Calculated properties

HSE06@PBE predicts that In$_{4}$Se$_{3}$S (P3m1) has a theoretical energy band gap of 1.16 eV. DFT (PBE) gives ZrTiSi2 (Pmm2) a formation energy per atom of -0.51 eV atom⁻¹. Experimentally, unstrained SnMn3 (P63/mmc) has an ordered moment of 3 μB (for Mn, by neutron diffraction). DFT (PBEsol) gives SnMn$_{3}$ (P6$_{3}$/mmc) (under biaxial strain of -0.5% in the (0001) plane) a highest spin magnetic moment among all atomic sites of 1.651 Bohr magnetons, an E$_{strain}$ of 0.857 meV per atom and a half-trace of the in-plane stress tensor (compression negative) of -1.822 GPa. PBEsol+D3(BJ) gives Al$_{3}$As$_{2}$Sb (P3m1) (under biaxial strain of +1.5% in the (10-10) plane) a m$_{e}$* of 0.09 mₑ. AM05 predicts that RbCs$_{3}$F$_{4}$ (Cmmm) (under uniaxial strain of +0.75% in the [100] direction) has a theoretical energy band gap of 5.29 eV. PBE+D3(BJ) predicts that MoSTe (P-3m1) (under biaxial strain of +0.8% in the (0001) plane) has a unit cell dimension a of 3.345 Å, a lattice constant c of 12.89 Å, a ρ of 6.792 g/cm^3, a nearest-neighbor distance averaged over all atoms of 2.521 Å, a d$_{min}$(Mo–first shell) of 2.426 Å and a distance from molybdenum to the furthest atom in its first coordination sphere of 2.710 Å. DFT (PBE) gives TiSiO$_{4}$ (F-43m) (ε$_{biax}$ = +1.5% in the (001) plane, all other strains zero) an E$_{strain}$ of 6.180 meV per atom and a half-trace of the in-plane stress tensor (compression negative) of 3.313 GPa. As measured, unstrained LiAg3Ir2O6 (C2/m) has a volume of 12.60 Å³/atom (298 K, diffraction). MACE-MPA-0 (machine-learned potential) predicts that LiAg3Ir2O6 (C2/m) (-1% uniaxial strain along [010]) has a volume per atom of 13.0 Å³/atom. PBE+U gives Rh3MnO6 (Cmmm) a volume per atom of 11.3 Å³/atom. PET-OMat-S (machine-learned potential) gives FeMnSb (P-62m) (remark: without LO-TO splitting) a maximum zone-center phonon frequency (no LO-TO splitting) of 264 cm⁻¹. r2SCAN+rVV10 gives Pd2Ni2GeSi3 (Pm) a theoretical energy band gap of 0.00 eV. PET-MAD-S 1.6 (machine-learned potential) gives GaSc$_{2}$YN$_{4}$ (I-4m2) a volume per atom of 11.9 Å³/atom. MACE-MPA-0 (machine-learned potential) predicts that ZnSnN2 (R-3m) (remark: doubtful: the cell is unstable against strain in DFT) has an elastic tensor component C$_{11}$ of 276.5 GPa, an elastic tensor component C$_{12}$ of 113.3 GPa, an elastic tensor component C$_{13}$ of 72.09 GPa, an elastic tensor component C$_{33}$ of 273.8 GPa and an elastic tensor component C$_{44}$ of 1.72 GPa. r2SCAN meta-GGA predicts that Sr2LaRuO6 (R-3) has a volume per atom of 14.8 Å³/atom. DFT (PBEsol) gives GaIn$_{2}$Sb$_{3}$ (I-4m2) a bulk modulus of 45 GPa. Tersoff (force field) predicts that GeSi$_{2}$ (C2/m) (under biaxial strain of -1.5% in the (001) plane) has an E$_{strain}$ of 6.190 meV per atom and a half-trace of the in-plane stress tensor (compression negative) of -3.213 GPa. In experiments on InAu (phase not stated), the formation enthalpy is -10.8 kcal/mol, or -0.234 eV/atom (298.15 K). PET-OMat-S (machine-learned potential) gives InAu (Fm-3m) a formation energy per atom of -0.19 eV atom⁻¹. RPBE predicts that Na3Cu5O4 (Cm) has a theoretical minimum direct energy gap of 0.952 eV. DFT-LDA predicts that MgSiO$_{3}$ (C2/m) (remark: doubtful) has a harmonic mean of the directional hole effective masses of 7.474 mₑ. DFT (PBEsol) gives YSi$_{2}$NbO$_{8}$ (I-4m2) (remark: doubtful: it includes the strain energy of another functional's geometry) a formation energy per atom of -2.95 eV atom⁻¹. PET-OMat-S (machine-learned potential) predicts that Ag$_{3}$Co (Pmm2) (under uniaxial strain of +1.5% in the [100] direction) has an E$_{strain}$ of 1.216 meV per atom and a uniaxial stress (tension positive) of 1.547 GPa. DFT (PBEsol) predicts that GaAlN2 (P3m1) (-3% biaxial strain in the (0001) plane) has a volume per atom of 10.4 Å³/atom. As measured, GeO2 (phase not stated) has a density of 4.25 g/cm³. r2SCAN meta-GGA gives ideal beta-cristobalite GeO$_{2}$ (Fd-3m) a unit cell dimension a of 7.929 Å, a ρ of 2.788 g/cm^3, a nearest-neighbor distance averaged over all atoms of 1.717 Å and a shortest Ge–X distance (X any atom) of 1.717 Å. r2SCAN meta-GGA gives In$_{4}$AuCo$_{7}$ (P2/m) an average distance from the Co site to the atoms in its nearest-neighbour shell of 2.815 Å. DFT (PBEsol) predicts that Al$_{2}$YLaO$_{6}$ (P4/mmm) (+2.25% [110]/[001] shear strain) has a harmonic mean of the directional hole effective masses of 0.838 mₑ. DFT (PBEsol) gives a sheet of TiTaS2Te2 a unit cell dimension a of 3.446 Å, a cell parameter along the b axis of 6.041 Å, a nearest-neighbor distance averaged over all atoms of 2.537 Å, a thickness d from the bottommost to the topmost atom of 3.788 Å, a d$_{min}$(Ta–first shell) of 2.450 Å and a distance from tantalum to the furthest atom in its first coordination sphere of 2.450 Å. In experiments on AgAlS2 (I-42d), the volume is 20.80 Å³/atom (diffraction). DFT (PBE) gives chalcopyrite AgAlS2 (I-42d) a volume per atom of 21.6 Å³/atom. MACE-MPA-0+D3(BJ) (machine-learned potential) gives cotunnite HfO2 (Pnma) (+1% biaxial strain in the (010) plane) an E$_{strain}$ of 2.988 meV per atom and a half-trace of the in-plane stress tensor (compression negative) of 4.744 GPa. DFT (PBE) gives La$_{4}$S$_{5}$O (Cm) (under biaxial strain of -2.4% in the (001) plane) an E$_{strain}$ of 7.867 meV per atom and a half-trace of the in-plane stress tensor (compression negative) of -2.056 GPa. DFT (PBE) predicts that MoNb$_{2}$TiC$_{2}$ (Cm) (remark: doubtful: it includes the strain energy of another functional's geometry) has a formation energy per atom of -0.51 eV atom⁻¹. MACE-MPA-0 (machine-learned potential) gives Zn$_{6}$MgO$_{7}$ (Imm2) (under biaxial strain of +2% in the (001) plane) a volume per atom of 12.5 Å³/atom. PBE+D3(BJ) predicts that ZnSiN$_{2}$ (R3m) (under 6 GPa pressure) (remark: doubtful) has a total (electronic + ionic) dielectric constant of 10.2.